Calculated properties

| formula | space group | system | functional | remark | result | experiment |
|---|---|---|---|---|---|---|
| trigonal LaLuO3 | P-3m1 | at 3 GPa | PBE | - | volume 14.3 Å³ per atom | - |
| orthorhombic TaTi2VSi4 | Pmmm | at the lattice parameters of ZrTi2VSi4 | PBE | - | mean distance to the nearest neighbour 2.607 Å; mean distance from the Ta site to its 12 nearest neighbours 2.814 Å | - |
| cubic perovskite BaTiO3 | - | uniaxially strained by -3.6% along [111] | AM05 | - | calculated smallest direct gap 1.602 eV | unstrained BaTiO3 (Pm-3m): band gap = 3.41 eV (thermal gap from high-temperature equilibrium conductivity (above 600 C), conductivity minimum vs PO2) |
| orthorhombic ordered Sn0.5Si0.5O2 | Cmmm | - | PBE | - | lowest optical phonon at the zone centre (negative if imaginary) 142.6 cm⁻¹ | - |
| tetragonal ZrMoN2 | P4/mmm | - | PBE | - | density 8.011 g/cm³; mean distance to the nearest neighbour 2.229 Å; lattice constant a 3.153 Å; lattice constant c 4.487 Å; mean distance from the Zr site to its 6 nearest neighbours 2.234 Å | - |
| orthorhombic ordered Si0.5Ge0.25Sn0.25 | Pmm2 | ε_biax = -2.4% in the (001) plane | PBE | - | calculated band gap 0.00 eV | - |
| GaB2Sb3 | P3m1 | - | PBEsol | - | energy of formation 0.35 eV per atom | - |
| trigonal YAl2Si2 | P-3m1 | - | r²SCAN | doubtful: it includes the strain energy of another functional's geometry | energy of formation -0.43 eV per atom | - |
| KLaHf2O6 | Amm2 | - | AM05 | - | mean electron mass 0.58 electron masses | - |
| beta′-NbRu | - | uniaxially strained by +2.4% along [110] | PBE | - | density of states within about 0.2 eV of the Fermi level 1.209 states/eV per atom; mean Fermi velocity 4.395 10⁵ m/s; uniaxial stress, positive in tension 3.571 GPa | - |
| hexagonal TaC | P-6m2 | at the lattice parameters of MoC | r²SCAN | without LO-TO splitting | top optical phonon 621 cm⁻¹ | - |
| half-Heusler LuNiBi | - | ε_biax = -1.5% in the (001) plane | PBE | doubtful: the gap is so narrow that the bands may be crossed or inverted | calculated smallest direct gap 0.027 eV | - |
| tetragonal ScMn5Sn2C2 | I4/mmm | - | PBE | doubtful | density of states within about 0.2 eV of the Fermi level 0.793 states/eV per atom | - |
| trigonal Ag2Al3 | P-3m1 | uniaxially strained by -3% along [0001] | r²SCAN | - | density of states within about 0.2 eV of the Fermi level 0.266 states/eV per atom; energy relative to the unstrained cell 8.935 meV/atom; uniaxial stress, positive in tension -5.787 GPa | - |
| tetragonal Cs2LiInCl4 | P4mm | - | PET-OMat-S (machine-learned potential) | without LO-TO splitting | top optical phonon 335 cm⁻¹ | - |
| orthorhombic Ba2BiTaO6 | Pmm2 | uniaxially strained by +1% along [001] | PET-MAD-S 1.6 (machine-learned potential) | - | energy relative to the unstrained cell 0.426 meV/atom; uniaxial stress, positive in tension 0.099 GPa | - |
| SnBrI | - | 2D form | PBEsol | doubtful | ionization potential 5.98 eV | - |
| triclinic PtAuSnGe7 | P1 | - | PBEsol | - | calculated band gap 0.00 eV | - |
| akimotoite (MgSiO3) | R-3 | - | PBE | - | volume 9.0 Å³ per atom | volume = 8.75 Å³/atom (diffraction) |
| rhombohedral ordered K0.5Li0.5NbS3 | R32 | - | HSE06@PBE | doubtful: the gap is so narrow that the bands may be crossed or inverted | calculated smallest direct gap 0.032 eV | - |
| orthorhombic ordered PbHf0.5Ti0.5O3 | Amm2 | - | PBEsol | doubtful | mean electron mass 0.30 electron masses | - |
| tetragonal NaPAsI | P4mm | - | PBEsol | - | hole mass (harmonic mean over directions) 0.893 m_e; shear modulus (Hill average) 5.37 GPa; Young's modulus (Hill average) 14.50 GPa; Poisson's ratio (Hill average) 0.351 | - |
| trigonal CrMoN2 | P3m1 | ε_biax = -1.5% in the (0001) plane | r²SCAN | - | calculated band gap 0.00 eV | - |
| tetragonal FeCo3 | P4/mmm | ε_biax = -1% in the (001) plane | MACE-MPA-0 (machine-learned potential) | doubtful: it relaxed to a cell whose proportions differ from the given one's by over 8% | volume 11.3 Å³ per atom | - |